Calculated properties

Q: What does r²SCAN+U give for Na$_2$Mn(SO$_4$)$_2$ (space group C2/c)?
A: The largest atomic moment is 4.28 μB, the magnetisation is 0.00 T and the lead of parallel spins over the best other order is -3 meV per magnetic atom.

Task: estimate the DFT (r2SCAN) result for Co$_2$MnGe (space group Cmcm).
Answer: largest atomic moment 3.23 μB, magnetisation 1.27 T, size of the spin polarisation at Fermi level 59 % and lead of parallel spins over the best other order 91 meV per magnetic atom
When Co2MnGe (Fm-3m) is measured, the saturation magnetisation is 1.307 T (bulk). When Co2MnGe (Fm-3m) is measured, the ordered moment is 3.25 μB (for Mn, XMCD).

Q: What does DFT (r2SCAN) give for Sc$_2$MnFe$_3$ (space group R$\bar{3}$m)?
A: The largest atomic moment is 3.02 μB, the magnetisation is 0.00 T, the size of the spin polarisation at Fermi level is 0.00 % and the lead of parallel spins over the best other order is -9 meV per magnetic atom.

Q: What does PBE0 give for Sr$_2$NiMoO$_6$ (space group I4/m)?
A: The largest atomic moment is 1.72 μB, the magnetisation is 0.00 T and the lead of parallel spins over the best other order is -15 meV per magnetic atom.
In experiments on it, the ordered moment is 1.92 μB (for Ni, 2 K, neutron powder diffraction).